We ran GGA-PBEsol on trigonal As2 Ca2 Sr1 [#164] ((0001) biaxial strain, ε = -2.4%) and found that its lowest Γ-point phonon frequency excluding acoustic modes (imaginary reported as negative) is 96.50 cm⁻¹, its ⟨ε_∞⟩ is 7.418, its directionally averaged long-wavelength refractive index is 2.724 and its refractive index difference n_e − n_o is 0.085. When tetragonal Co3 V2 [#139] is calculated with GGA-PBEsol, the aggregate shear-wave velocity V_S is 3.247 km s⁻¹ and the elastic Debye temperature θ_D is 486.4 K. When tetragonal Hf4 In1 Rh1 [#123] ((001) biaxial strain, ε = -1.2%) is calculated with HSE06 hybrid DFT, the calculated band-gap energy is 0.00 eV. When orthorhombic Be1 Cd1 Se1 Te1 [#25] is calculated with HSE06 hybrid DFT, the calculated lowest direct bandgap is 1.827 eV. We ran GGA-PBEsol on cubic Ag1 Pt2 Sn1 [#225] and found that its average volume per atom is 16.6 Å^3/atom. When Ti3MoSi2 [P-3m1] is calculated with PET-OMat-S (machine-learned potential), the K_0 is 160 GPa. When w-BN [P63mc] (+2.4% uniaxial strain along [11-20]) is calculated with DD-r2SCANH, the calculated lowest direct bandgap is 10.45 eV. In the lab, BN (hexagonal (h-BN), P63/mmc) shows a smallest direct gap of 6.4 eV (film, 300 K, photocurrent spectroscopy). When tetragonal Cd2 Cs1 P2 Rb1 [#99] is calculated with GGA-PBEsol, the elastic constant C13 is 12.91 GPa, the elastic constant C33 is 26.07 GPa, the elastic constant C44 is 11.26 GPa, the Poisson's ratio (Voigt–Reuss–Hill average) is 0.229, the speed of sound (longitudinal, polycrystalline) is 2.981 km s⁻¹ and the aggregate shear-wave velocity V_S is 1.768 km s⁻¹. When tetragonal Al1 Ga1 Ni4 Sb2 Zr4 [#82] is calculated with HSE06 hybrid DFT, the enthalpy of formation is -0.83 eV/atom. We ran DFT-LDA on rhombohedral Ba2 S6 Sn1 Ti1 [#148] and found that its aggregate shear-wave velocity V_S is 2.251 km s⁻¹ and its elastic Debye temperature θ_D is 265.9 K. When rhombohedral C2 Si1 Ti1 [#160] is calculated with r2SCAN-L, the electron effective mass m* is 0.76 mₑ. When RbNa2Sc3Se6 [Cm] is calculated with GGA-PBEsol (remark: without LO-TO splitting), the maximum zone-center phonon frequency (no LO-TO splitting) is 284 cm⁻¹. We ran r2SCAN meta-GGA on orthorhombic Hg1 Mg3 Te4 [#38] (+1% uniaxial strain parallel to [001]) and found that its ΔE vs. the undeformed cell is 0.239 meV/atom and its uniaxial tensile stress (negative in compression) is 0.228 GPa. We ran DD-PBE0 on monoclinic O9 Pb1 Ti4 [#5] and found that its calculated band-gap energy is 4.69 eV. When orthorhombic Ir2 Mo2 Rh1 Ru3 [#38] is calculated with WC, the calculated band-gap energy is 0.00 eV. We ran GGA-PBEsol on tetragonal B1 K1 P2 Rb2 [#139] (remark: doubtful) and found that its ⟨ε_∞⟩ is 4.350 and its directionally averaged long-wavelength refractive index is 2.086.